formula & space group & system & theory & theoretical band gap [eV] & experimental value \\
\hline
tin selenide & Pm$\bar{3}$m, no. 221 & in the SnTe lattice & optPBE-vdW & 0.0 & unstrained SnSe (orthorhombic distorted rocksalt): band gap 0.9 eV \\
HfN$_{8}$Si$_{5}$ & I$\bar{4}$, no. 82 & biaxially strained by +2% in the (001) plane & evGW0@r2SCAN & 5.0 & - \\
C6HBr2N3O6 & C2 & at 1.5 GPa & HLE17 & 2.5 & - \\
AgCNS & C2/c & +6.75% shear strain between [100] and [010] & evGW0@r2SCAN & 3.9 & AgCNS (C2/c): band gap 3.4 eV (powder, nanostructure, diffuse reflectance) \\